Computed values

Formula	Symmetry	Case	experimental value	Theory	Remark	Result
VN2S6	R3, rhombohedral	ε_biax = +2.25% in the (0001) plane	-	HSE06+D3(BJ)	-	density of electronic states g(E) within roughly 0.2 eV on either side of the Fermi level 0.289 states/eV per atom; ΔE vs. the undeformed cell 8.615 meV per atom; average in-plane normal stress (+ tensile, − compressive) 3.722 GPa
TaRuPtNi	Pmmm, orthorhombic	-	-	DFT-LDA	-	calculated energy band gap 0.00 eV
Sc3Sb2Se	Immm, orthorhombic	-	-	optB86b-vdW	-	volume 23.4 Å^3/atom
AuSn	P6/mmm	-	AuSn (P63/mmc): volume = 22.35 Å³/atom (diffraction)	GGA-PBEsol	-	volume 23.6 Å^3/atom
BeCd2STe2	Cm, monoclinic	-	-	HSE	-	calculated direct gap Eg,dir 1.906 eV
ordered ZnS0.5Se0.5	P-4m2, tetragonal	-	-	r²SCAN-L	-	E_f -0.86 eV atom⁻¹
PtPd2	Cmcm, orthorhombic	under uniaxial strain of -4.5% in the [001] direction	-	r²SCAN	-	longest Pt bond length in the first coordination shell 2.878 Å; mean transverse normal strain 2.255 %
O1-NiO2	-	[1-100] axis strained by +1.6%, remaining dimensions unchanged	-	HSE06+D3	without LO-TO splitting	highest phonon wavenumber at q = 0 (without LO–TO splitting) 701 1/cm
Ge3Si6C	Cm, monoclinic	-	-	r²SCAN	without LO-TO splitting	highest phonon wavenumber at q = 0 (without LO–TO splitting) 636 1/cm
Y3PdZn2	P4/mmm, tetragonal	-	-	mBEEF	-	volume 22.3 Å^3/atom
ordered Hg0.25Zn0.75S0.25Te0.75	R3m, rhombohedral	fixed HgCd3STe3 cell	-	HSE	-	calculated energy band gap 0.32 eV
Cu2MgSiTe4	I-42m, tetragonal	-	-	PBEsol+SOC	-	hole effective mass mh* harmonically averaged over directions 0.138 m_e
TiTaCu2	Pmmm, orthorhombic	-	-	DFT-LDA	-	density of electronic states g(E) within roughly 0.2 eV on either side of the Fermi level 0.876 states/eV per atom; mean Fermi speed 4.196 10⁵ m/s
RbNaPtC2	P3m1	-	-	PET-MAD-S 1.6 (machine-learned potential)	-	volume 23.3 Å^3/atom
MoCu2	P4/mmm	-	-	HISS	-	calculated energy band gap 0.00 eV
ordered Mg0.5Zn0.5SnO3	R3, rhombohedral	-	-	GGA-PBEsol	-	electron band mass 0.24 m_e
MgTaRh2	Fm-3m, cubic	-	-	rSCAN	-	density of electronic states g(E) within roughly 0.2 eV on either side of the Fermi level 0.722 states/eV per atom; mean Fermi speed 3.292 10⁵ m/s
GaNbO4	F-43m, cubic	-	GaNbO4 (C2): volume = 12.59 Å³/atom (diffraction)	N12	-	volume 24.5 Å^3/atom
Pt2B	P63/mmc, hexagonal	-	-	rMS-RPBEl	-	E_f -0.19 eV atom⁻¹
HfPtSi	F-43m	-1% uniaxial strain along [001]	unstrained HfPtSi (Pnma): volume = 15.91 Å³/atom (diffraction)	DFT-LDA	-	volume 18.0 Å^3/atom
Mg2PbHgTe4	P3m1, trigonal	-	-	SevenNet-0+D3(BJ) (machine-learned potential)	without LO-TO splitting	highest phonon wavenumber at q = 0 (without LO–TO splitting) 250 1/cm
Al3BP3N	Pmm2	-	-	HSE	-	E_f -0.46 eV atom⁻¹
AgCu2PS4	Pmn21, orthorhombic	(001)-plane biaxial strain: +1.6%, cell clamped out of plane	-	B3PW91	-	calculated energy band gap 2.67 eV
ordered In0.5Al0.5MoO4	P-3m1, trigonal	ε_biax = +1% in the (0001) plane	-	GGA-PBEsol	-	calculated energy band gap 3.10 eV